First-principles data

Task: estimate the LDA result for a neutral O interstitial in NbWS4 in P-6m2 (24-atom cell, from the pure elements) (remark: doubtful: it includes the strain energy of another functional's geometry).
Answer: formation energy -0.80 eV

Task: estimate the PW91 result for the (11-20) facet of TiSiC2 in P63mc, no. 186 (thickness t = 8.1 Å) (remark: doubtful: it includes the strain energy of another functional's geometry).
Answer: surface energy 2.08 J/m2

Q: What does PBE give for ordered Hf0.5Ti0.5Si2 in Amm2, no. 38?
A: The lattice constant a is 3.617 Å, the lattice constant b is 3.612 Å and the lattice constant c is 14.13 Å.

Q: What does HSE06@PBE give for ordered Cd0.5Hg0.5S in Pca21, no. 29?
A: The calculated smallest direct gap is 1.207 eV.

Task: estimate the GFN1-xTB (tight binding) result for iron replacing tungsten (site 2 of 2) in NbW2MoSe8 in Pmm2, no. 25 (substitution level 1/4).
Answer: density of states within about 0.4 eV of the Fermi level 0.278 states/eV per atom

Task: estimate the LDA result for the (010) facet of ZnSnAsP in Cc, no. 9 (thickness t = 4.1 Å).
Answer: calculated band gap 0.93 eV

Q: What does rev-vdW-DF2 give for a 2D sheet of PbSnO2 in P21/m, no. 11 (layer count 1)?
A: The formation energy is -1.28 eV/atom.

Task: estimate the PBE result for the (001) facet of ScAlO3 perovskite (thickness t = 9.9 Å).
Answer: electron affinity 2.82 eV

Q: What does r²SCAN give for chalcopyrite MgSiAs2?
A: The volume is 23.4 Å³/atom.

Q: What does SCAN give for the (10-10) facet of ZrTa2C3 in P-3m1, no. 164 (thickness t = 5.5 Å) (remark: doubtful: it includes the strain energy of another functional's geometry)?
A: The surface energy is 3.79 J/m2.

Q: What does PBE+D3(BJ) give for a sheet of 6R-PbI2 in R-3m (2 layers)?
A: The mean distance to the nearest neighbour is 3.240 Å, the height between the outermost atoms is 10.88 Å and the mean spacing of the layers is 7.082 Å.

Task: estimate the revPBE+D3(BJ) result for ordered Mg0.5Zn0.5S0.5Se0.5 in P3m1, no. 156.
Answer: calculated smallest direct gap 1.778 eV

When the (110) surface of Cu (Fm-3m) is measured, the work function is 4.48 eV (single crystal, (110) face, photoelectric yield).
Q: What does LDA give for the (110) surface of Cu in Fm-3m (5.0 Å film)?
A: The work function is 4.85 eV.

Q: What does HSE06@PBE give for ordered MgS0.5Se0.5 in C2/m, no. 12 (-2.4% biaxial epitaxial strain on (11-20), i.e. {110} referred to the cubic parent cell)?
A: The calculated widest gap near the Fermi level is 2.802 eV and the calculated gap between filled and empty levels is 2.802 eV.

Q: What does PBEsol give for a neutral carbon interstitial in Ti3CN2 in P-3m1, no. 164 (24 atoms per supercell, pure elements as reference)?
A: The formation energy is 5.82 eV.

Task: estimate the optB88-vdW result for a sheet of beta-V2O5 in P21/m (1 layer).
Answer: electron effective mass 0.69 m_e